Computed values

La2Si2O7 in P21/c, p-type carriers
functional: HSE06 + SOC
Seebeck coefficient S at T = 600 K and doping concentration 1e+18 cm⁻³: 768 μV K⁻¹
Seebeck coefficient S at T = 600 K and doping concentration 1e+19 cm⁻³: 570 μV K⁻¹
Seebeck coefficient S at T = 600 K and doping concentration 1e+20 cm⁻³: 374 μV K⁻¹
Seebeck coefficient S at T = 600 K and doping concentration 1e+21 cm⁻³: 196 μV K⁻¹

Ca3Ta2O8 in C2/c, conduction electrons
functional: HSE06 + SOC
remark: The electrons are so heavy that they may hop rather than move in bands, which the calculation assumes
Seebeck coefficient S at T = 600 K and doping concentration 1e+18 cm⁻³: -795 μV K⁻¹
Seebeck coefficient S at T = 600 K and doping concentration 1e+19 cm⁻³: -596 μV K⁻¹
Seebeck coefficient S at T = 600 K and doping concentration 1e+20 cm⁻³: -398 μV K⁻¹
Seebeck coefficient S at T = 600 K and doping concentration 1e+21 cm⁻³: -201 μV K⁻¹

TlBiP2S6 in P21
functional: r2SCAN
P–S nearest-neighbor distance: 1.97 Å
Bi–S nearest-neighbor distance: 2.74 Å
Tl–S nearest-neighbor distance: 3.23 Å

gehlenite Ca2Al2SiO7
functional: r2SCAN
electron polaron coupling constant α: 2.43
polaron binding energy for electrons: 163 meV
polaron effective mass m*p (electron): 0.76 m₀
valence-band Fröhlich constant: 7.66
average LO phonon energy: 65 meV

Ba2AlSbO6 in Fm-3m
functional: r2SCAN
highest polar LO phonon frequency: 675 cm⁻¹

RbSb2(PO4)(SO4)2 in P-1, p-type carriers
functional: HSE06 + SOC
Seebeck coefficient S at T = 600 K and doping concentration 1e+18 cm⁻³: 750 μV K⁻¹
Seebeck coefficient S at T = 600 K and doping concentration 1e+19 cm⁻³: 551 μV K⁻¹
Seebeck coefficient S at T = 600 K and doping concentration 1e+20 cm⁻³: 352 μV K⁻¹
Seebeck coefficient S at T = 600 K and doping concentration 1e+21 cm⁻³: 151 μV K⁻¹

C4H6FKN2O6S in P-1, conduction electrons
functional: r2SCAN + SOC
remark: The electrons are so heavy that they may hop rather than move in bands, which the calculation assumes
peak relaxation-time-normalized power factor at 300 K: 3.1 ×10¹⁰ W/(m K² s)
peak relaxation-time-normalized power factor at 600 K: 2.4 ×10¹⁰ W/(m K² s)
peak relaxation-time-normalized power factor at 900 K: 1.8 ×10¹⁰ W/(m K² s)

Sc3Zr5N8 in R-3m
functional: r2SCAN
superconducting Tc for a Coulomb pseudopotential of 0.10: 9.2 K
superconducting Tc for a Coulomb pseudopotential of 0.16: 4.0 K

rock-salt YS
functional: r2SCAN
volume per atom: 21 A^3/atom
experiment: volume 20.65 Å³/atom (diffraction)

alpha-Zr2O(PO4)2 in C2/m
functional: r2SCAN
constant-volume specific heat (Cv, 298 K): 0.550 kJ/(kg K)

half-Heusler TiRhSb in F-43m
functional: r2SCAN
dω/dP of the highest-frequency phonon: 3.2 cm-1/GPa
mode gamma of the highest-energy phonon: 2.18
min. Grüneisen γ (modes ≥ 50 cm-1): 1.82
K: 155 GPa

Ba2MgHfS5 in Cmc21
functional: r2SCAN+rVV10 and r2SCAN
maximum longitudinal piezoelectric coefficient e33*: 0.55 C/m²
maximum longitudinal piezoelectric coefficient d33*: 11.2 pC/N
max. shear d coefficient: 11.0 pC/N
abs(dh): 5.4 pC/N
longitudinal g_max: 92.6 mV m/N
(k_t²)_max: 3.8 %

Zn3In2F8 in C2/m, p-type carriers
functional: HSE06 + SOC
Seebeck coefficient S at T = 300 K and doping concentration 1e+18 cm⁻³: 593 μV K⁻¹
Seebeck coefficient S at T = 300 K and doping concentration 1e+19 cm⁻³: 395 μV K⁻¹
Seebeck coefficient S at T = 300 K and doping concentration 1e+20 cm⁻³: 201 μV K⁻¹
Seebeck coefficient S at T = 300 K and doping concentration 1e+21 cm⁻³: 54 μV K⁻¹

Y2GeO5 in P21/c, evaluated at temperature T = 300 K
functional: r2SCAN
a-axis lattice thermal conductivity: 3.2 W m⁻¹ K⁻¹
b-direction phonon thermal conductivity kph: 5.2 W m⁻¹ K⁻¹
LTC along the c-axis: 4.6 W m⁻¹ K⁻¹

MgGa2I8 in C2/m
functional: r2SCAN+rVV10
centroid of the Mg-projected phonon DOS: 187 cm⁻¹
centroid of the Ga-projected phonon DOS: 170 cm⁻¹
centroid of the I-projected phonon DOS: 77 cm⁻¹

YCuSb2 in P4/nmm
functional: r2SCAN
ρ(300 K): 21 uOhm cm

SrSiTeO6 in P312
functional: r2SCAN
remark: signs depend on the cell's orientation
r22: 1.38 pm/V
r41: 0.03 pm/V

NiAu2GeO4 in P2/m, evaluated at temperature T = 300 K
functional: r2SCAN+U
percentage ratio of third-order to harmonic forces under classical thermal sampling: 16
four-phonon percentage of the total scattering rate of heat-carrying phonons: 14
tunnelling contribution as a percentage of thermal conductivity: 1

Sr4AsPBr2 in P2/m, at 300 K
functional: r2SCAN+rVV10
lattice thermal conductivity: 2.0 W m⁻¹ K⁻¹
isotopically pure lattice thermal conductivity: 2.0 W m⁻¹ K⁻¹
lattice thermal conductivity κL for 100 nm grains: 1.6 W m⁻¹ K⁻¹
thermal diffusivity of the lattice: 1.6 mm²/s
volumetric heat capacity at constant volume: 1.25 MJ/(m³ K)
mode-heat-capacity-weighted average anharmonic linewidth as a percentage of frequency: 1.9

HoSeF in Pnma
functional: r2SCAN
highest polar LO phonon frequency: 396 cm⁻¹

Zn2In2O5 in R3m
functional: r2SCAN
volume per atom: 13 A^3/atom

Cu2ScGaO4 in P-3m1, conduction electrons
functional: HSE06 + SOC
Seebeck coefficient S at T = 600 K and doping concentration 1e+18 cm⁻³: -495 μV K⁻¹
Seebeck coefficient S at T = 600 K and doping concentration 1e+19 cm⁻³: -300 μV K⁻¹
Seebeck coefficient S at T = 600 K and doping concentration 1e+20 cm⁻³: -126 μV K⁻¹

LiSrN in P42/mmc
functional: HSE06 + SOC
undoped Seebeck coefficient at 600 K: -705 μV K⁻¹
undoped Seebeck coefficient at 900 K: -503 μV K⁻¹

Sr2Mg(BO3)2 in R-3m, p-type carriers
functional: r2SCAN + SOC
peak relaxation-time-normalized power factor at 300 K: 6.5 ×10¹⁰ W/(m K² s)
peak relaxation-time-normalized power factor at 600 K: 17 ×10¹⁰ W/(m K² s)
peak relaxation-time-normalized power factor at 900 K: 29 ×10¹⁰ W/(m K² s)